{"compound": "Rb3TaSe2Po2", "space_group": "Fmm2", "method": "DFT (PBEsol)", "hole mass (harmonic mean over directions) [m_e]": 0.768}
{"compound": "AgRh3Ni4Pt", "space_group": "Cm", "method": "r2SCAN meta-GGA", "density of states within about 0.4 eV of the Fermi level [states/eV per atom]": 1.013, "spin polarisation near the Fermi level [%]": -49.47, "largest spin moment on one atom [μB]": 1.020, "energy of mixing from AgRh3Pt5 and AgRh3Ni5 in the Fmm2 structure [meV/atom]": -19.03}
{"compound": "AlP3", "system": "film with its surfaces parallel to the (10-11) planes, about 10 Å thick, with Ga for the outermost Al", "method": "DFT (PBEsol)", "work function [eV]": 4.59}
{"compound": "Hg2MgBe2Se3Te2", "space_group": "Cm", "method": "HSE06 hybrid DFT", "median energy of the optical transitions [eV]": 5.364}
{"compound": "Cu5GaAl2", "space_group": "I4/mmm", "method": "HSE06 hybrid DFT", "density of states within about 0.2 eV of the Fermi level [states/eV per atom]": 0.173}
{"compound": "MgCu2SiS4", "space_group": "Pmn21", "system": "Pt substituting for Mg, 1 in 4", "method": "vdW-DF2", "theoretical widest gap near the Fermi level [eV]": 1.572, "theoretical gap between filled and empty levels [eV]": 0.000, "experiment": "undoped MgCu2SiS4 (Pmn21): band gap = 3.2 eV (powder, UV/Vis/NIR diffuse reflectance)"}
{"compound": "AlSn4", "space_group": "Ccce", "method": "r2SCAN meta-GGA", "remark": "doubtful", "density of states within about 0.2 eV of the Fermi level [states/eV per atom]": 0.465}
{"compound": "TiCu8(110) surface", "space_group": "I4/mmm", "system": "10.9 Å film", "method": "DFT (PBEsol)", "density of states within about 0.2 eV of the Fermi level [states/eV per atom]": 0.744}